HfCl3 (space group R-3); rev-vdW-DF2; V/N 23.3 Å^3/atom
tetragonal Ba3Sn2Te7 (space group #139); r2SCAN; V/N 38.2 Å^3/atom
hexagonal HfMn2 (space group #194); MACE-MPA-0 (machine-learned potential); V/N 14.2 Å^3/atom [experiment: volume = 14.79 Å³/atom (diffraction)]
tetragonal ordered SnS0.5Se0.5 (space group #123); revTPSS; V/N 25.6 Å^3/atom
cubic In2O (space group #224); PBEsol; V/N 21.2 Å^3/atom
cubic CdBe3Te4 (space group #215); PBEsol; V/N 24.9 Å^3/atom
orthorhombic ordered PdGe0.5Si0.5 (space group #26); PBEsol; V/N 15.4 Å^3/atom
tetragonal TaW (space group #123); PET-OMat-S (machine-learned potential); V/N 17.5 Å^3/atom
rhombohedral Ca3WO6 (space group #148); r2SCAN; V/N 14.0 Å^3/atom [experiment: Ca3WO6 (P21/c): volume = 12.91 Å³/atom (diffraction)]
LiSbBr4 (space group R-3m); vdW-DF-C09; V/N 26.5 Å^3/atom
monoclinic ordered In0.75Al0.25Sb (space group #6), -1% uniaxial strain along [100]; SevenNet-l3i5 (machine-learned potential); V/N 34.7 Å^3/atom
Ag6S2HCl (space group C2); PET-OMat-S (machine-learned potential); V/N 20.1 Å^3/atom
orthorhombic ZnGaAlO4 (space group #74), +4.5% biaxial strain in the (100) plane; PET-OMat-S+D3(BJ) (machine-learned potential); V/N 10.7 Å^3/atom
orthorhombic ordered ZnS0.2Se0.6Te0.2 (space group #44), +0.8% biaxial strain in the (001) plane; Stillinger-Weber (force field); V/N 23.6 Å^3/atom
hexagonal W2BSi (space group #187); PET-MAD-S 1.6 (machine-learned potential); V/N 13.0 Å^3/atom
cubic LiBaLuTeO6 (space group #216); PBE; V/N 12.6 Å^3/atom